According to DFT-r2SCAN, CsCl-type CoSi (Pm-3m) has a magnetic moment of 0.46 Bohr magnetons per atom. According to r2SCAN+rVV10, Ni9PtMn2 (P-3m1) has a magnetic moment of 1.21 Bohr magnetons per atom. According to vdW-DF2, Ni4Fe3Ge (P4/mmm) (8 GPa) has a magnetic moment of 1.19 Bohr magnetons per atom. According to r2SCAN+rVV10, Cu8Co (I4/mmm) has a magnetic moment of 0.20 Bohr magnetons per atom. According to PBEsol+SOC, NiPdCl6 (R-3) (remark: not the ground state) has a magnetic moment of 0.25 Bohr magnetons per atom. According to HLE17, Cd3FeSe4 (P-42m) has a magnetic moment of 0.00 Bohr magnetons per atom. At the DFT-r2SCAN level, SnNi (P63/mmc) (using the IrSn cell parameters) shows a magnetic moment of 0.06 Bohr magnetons per atom. According to DFT-r2SCAN, SnMnSr2O6 (I4/m) (biaxially strained by +1.2% in the (001) plane) has a magnetic moment of 0.30 Bohr magnetons per atom. According to DFT-HSE06, Co3SiAl2 (P4/mmm) has a magnetic moment of 0.31 Bohr magnetons per atom. According to r2SCAN+rVV10, eta-Mn3N2 (+3% biaxial strain parallel to (001), zero out-of-plane strain) has a magnetic moment of 0.00 Bohr magnetons per atom. At the DFT-HSE06 level, CoCa2O3 (Immm) shows a magnetic moment of 0.17 Bohr magnetons per atom. According to vdW-DF-cx, Hf2Mn3Fe (R-3m) (-1% uniaxial strain along [0001]) has a magnetic moment of 0.52 Bohr magnetons per atom. At the DFT-r2SCAN level, Ni2Co2Fe3Mn (C222) (remark: doubtful: it relaxed to a cell whose proportions differ from the given one's by over 8%) shows a magnetic moment of 2.17 Bohr magnetons per atom. At the optB86b-vdW level, IrFe4 (I4/m) shows a magnetic moment of 2.16 Bohr magnetons per atom. According to DFT-r2SCAN, Co4FeZr (F-43m) has a magnetic moment of 1.44 Bohr magnetons per atom. At the MN12-SX level, Al2FeMn (P4/mmm) shows a magnetic moment of 0.68 Bohr magnetons per atom. As measured, Al2FeMn (alloy, Pm-3m) has a saturation moment per atom of 0.4725 μB (5 K, vibrating sample magnetometry). According to DFT-r2SCAN, Mn3Pb (P4mm) has a magnetic moment of 0.00 Bohr magnetons per atom. According to HISS, MoCoPt2 (Cmcm) has a magnetic moment of 0.85 Bohr magnetons per atom. At the DFT-PBEsol level, CuCo (Amm2) (remark: doubtful) shows a magnetic moment of 0.78 Bohr magnetons per atom. According to PBEsol+SOC, V3O4 (I4/mmm) (remark: doubtful) has a magnetic moment of 0.21 Bohr magnetons per atom. According to DFT-r2SCAN, Au5Mn (Cmmm) has a magnetic moment of 0.76 Bohr magnetons per atom. At the PBEsol+SOC level, Ga4HgZnAg2Pr2 (C222) shows a magnetic moment of 0.43 Bohr magnetons per atom. At the r2SCAN+D3(BJ) level, CuSiO3 (Pmma) (biaxially strained by +1% in the (001) plane) (remark: not the ground state) shows a magnetic moment of 0.20 Bohr magnetons per atom. According to MGGAC, hcp Ni (under +1.5% shear between [1-100] and [11-20]) has a magnetic moment of 0.70 Bohr magnetons per atom. When unstrained Ni (fcc, Fm-3m) is measured, the saturation moment per atom is 0.61 μB (298 K).